Calculated properties

We ran r2SCAN on VTiTaO6 (space group P42nm) (remark: doubtful) and found that its directional harmonic mean hole mass ⟨1/mh*⟩⁻¹ is 2.130 m0. We ran PBEsol on potassium lead bismuth antimonide (K2PbBiSb) (space group Ima2, No. 46) and found that its atomic volume is 41.6 Å3/atom. We ran LDA on GaIn4P2As3 (space group I-4m2, No. 119) and found that its formation energy is -0.23 eV per atom. When In2SnTe (space group I-42d) is calculated with TPSSh, the theoretical minimum direct energy gap is 0.221 eV. When KNa3C4N4 (space group Pm) is calculated with G0W0+BSE, the Eb (lowest direct exciton) is 4.278 eV, the lowest optically allowed excitonic transition energy is 5.787 eV and the RI at 589 nm (incl. excitons) is 1.331. When BaPdAs2 (space group Cmcm) is calculated with HSE06, the formation energy is -0.94 eV per atom. When MoNi3 intermetallic (space group Pmmm, No. 47) is calculated with PBEsol, the atomic volume is 11.5 Å3/atom. When MoNi3 (Pmmn) is measured, the volume is 11.90 Å³/atom (diffraction). We ran LDA on GeSi3 (space group Cmcm, No. 63) and found that its atomic volume is 20.3 Å3/atom.